Computed values

Experimentally, unstrained Fe3Ge (P63/mmc) has a volume of 12.21 Å³/atom (diffraction). r²SCAN gives Fe3Ge (Pm-3m) (-1% uniaxial strain along [001]) (remark: doubtful) a V/N of 12.4 A^3/atom. PET-OMat-S (machine-learned potential) predicts that Ti$_{2}$CrCN$_{2}$ (Fmm2) (under 4 GPa) has a V/N of 9.4 A^3/atom. rev-vdW-DF2 predicts that K$_{2}$CuAgHf$_{2}$S$_{6}$ (Amm2) has a V/N of 21.6 A^3/atom. PET-MAD-S 1.6 (machine-learned potential) predicts that Rh5Sn3 (Cmmm) has a V/N of 16.0 A^3/atom.